Simulation summary

- beta-TiFeH (space group Pmma, orthorhombic): r2SCAN meta-GGA average spin moment per Fe atom including induced moments 0.99 Bohr magnetons
- Ta4AlSiC2 (space group P-6m2): r2SCAN meta-GGA ρ × λ (worst axis) 122 ×10⁻¹⁶ Ω m²
- PbGe$_{2}$O$_{6}$ (space group P-31m, trigonal): r2SCAN meta-GGA EFG V$_{zz}$ (O) -12.1 ×10²¹ V/m², O quadrupolar asymmetry parameter η$_{Q}$ 0.40, modulus of the oxygen nuclear quadrupole coupling e²Qq/h 7.48 MHz, maximum oxygen nuclear quadrupole resonance (NQR) frequency 2.18 MHz
- CrC3N3H6S6 (space group R-3): r2SCAN+rVV10 net spin moment 0.16 Bohr magnetons per atom
- Mg$_{2}$CdTe$_{3}$ (space group Cc, monoclinic): GW (G0W0 from r2SCAN) theoretical minimum vertical gap between the valence and conduction bands 3.28 eV, Z factor at the valence band edge 0.78, Z(CBM) 0.81, theoretical E$_{gap}$ with SO coupling 3.02 eV, theoretical minimum vertical band gap in the presence of SOC 3.02 eV
- Pb$_{3}$(B$_{3}$O$_{7}$)(NO$_{3}$) (space group Pnma, orthorhombic): r2SCAN meta-GGA N 2p orbital occupancy per atom 1.8, N 2p-band center vs. VBM (occupied states) -7.96 eV, O 2p orbital occupancy per atom 4.8, O 2p-band center vs. VBM (occupied states) -3.13 eV
- C$_{7}$H$_{4}$OCl$_{2}$ (space group P2$_{1}$, monoclinic): r2SCAN+rVV10 Cl 3p orbital occupancy per atom 5.0, Cl 3p-band center vs. VBM (occupied states) -3.03 eV
- Cs2LiPdF6 (space group C2/m): r2SCAN meta-GGA spontaneous magnetization 0.066 T
- SnSiSe$_{3}$ (space group P2$_{1}$/c, monoclinic): r2SCAN+rVV10 Si–Se nearest-neighbor distance 2.25 Å, Sn–Se nearest-neighbor distance 2.74 Å
- SrCrP2O7 (space group P21/c): r2SCAN+U bulk modulus B 68 GPa
- LaMgPd2Al (space group P4/nmm): r2SCAN meta-GGA width of the hyperbolic frequency range 0.00 eV, absorptive part ε$_{2}$ of the interband dielectric function averaged from 800 to 2500 nm 36
- Ni2Pd8Al (space group C2/m): r2SCAN meta-GGA modulus of the aluminum nuclear quadrupole coupling e²Qq/h 2.71 MHz, maximum aluminum nuclear quadrupole resonance (NQR) frequency 0.798 MHz
- Mg2MnN2 (space group C2/m): r2SCAN meta-GGA Mn 3d orbital occupancy per atom 5.3, Mn 3d-band center vs. VBM (occupied states) -3.00 eV, N 2p orbital occupancy per atom 4.8, N 2p-band center vs. VBM (occupied states) -3.39 eV
- Mg$_{3}$Pd$_{4}$Cu (space group R-3m, rhombohedral): r2SCAN meta-GGA absorption cross section per unit volume of a small sphere in water from 400 to 700 nm 26 μm²/μm³, absorption cross section per unit volume of a small sphere in water from 700 to 1350 nm 5.2 μm²/μm³
- Mg16Al13 (space group Cm): r2SCAN meta-GGA cell volume per atom 19.5 Å^3/atom
- CaY3Pt4 (space group Pm): r2SCAN meta-GGA spectral position of the reflectivity minimum 530 nm, reflectance at the dip 43 %
- HoCo2B2 (space group I4/mmm): r2SCAN meta-GGA elastic stiffness C11 364 GPa, elastic stiffness C12 108 GPa, elastic stiffness C13 79.4 GPa, elastic stiffness C33 212 GPa, elastic stiffness C44 108 GPa, elastic stiffness C66 169 GPa
- KHg(CN)$_{2}$Cl·H$_{2}$O (space group Pnma, orthorhombic): r2SCAN+rVV10 energy spacing of the two uppermost valence bands 0.00 eV
- C$_{6}$HCl$_{6}$N (space group Pbcm, orthorhombic): r2SCAN+rVV10 cell volume per atom 17.3 Å^3/atom [experimental value: volume 18.48 Å³/atom (293 K, diffraction)]
- CsCaHfF$_{7}$ (space group Cmcm, orthorhombic): r2SCAN meta-GGA EFG V$_{zz}$ (Cs) -8.65 ×10²¹ V/m², Cs quadrupolar asymmetry parameter η$_{Q}$ 0.74, modulus of the cesium nuclear quadrupole coupling e²Qq/h 0.717 MHz, maximum cesium nuclear quadrupole resonance (NQR) frequency 0.145 MHz, EFG V$_{zz}$ (Ca) -2.40 ×10²¹ V/m², Ca quadrupolar asymmetry parameter η$_{Q}$ 0.33
- LuSCl (space group Pmmn, orthorhombic): r2SCAN+rVV10 Lu–Cl nearest-neighbor distance 2.60 Å, Lu–S nearest-neighbor distance 2.65 Å
- RbBaInP2 (space group C2/m): r2SCAN+rVV10 shifted to the HSE06 gap theoretical E$_{onset}$ − E$_{g}$ 0.10 eV, direct-transition absorption onset at α = 10 × 10⁴ cm⁻¹ 2.22 eV, direct-transition absorption coefficient α(589 nm) 8.9 per μm, ideal PCE at 0.5 μm absorber thickness (direct transitions only) 28.1 %
- Cr$_{4}$O$_{3}$F$_{9}$ (space group P1, triclinic): r2SCAN+U shifted to the HSE06 gap long-wavelength refractive index 2.21, high-frequency dielectric constant ε$_{∞}$ 4.89, optical anisotropy Δn in the long-wavelength limit 1.001, optical birefringence at 589 nm 1.234, direct-transition absorption onset at α = 1 × 10⁴ cm⁻¹ 1.90 eV, theoretical E$_{onset}$ − E$_{g}$ 0.05 eV
- Ba$_{2}$Au$_{5}$Ga (space group I4mm, tetragonal): r2SCAN meta-GGA 5d-projected local density of states at the Fermi level per eV per barium atom 0.48, 5d-projected local density of states at the Fermi level per eV per gold atom 0.058, 4s-projected local density of states at the Fermi level per eV per gallium atom 0.13, 4p-projected local density of states at the Fermi level per eV per gallium atom 0.50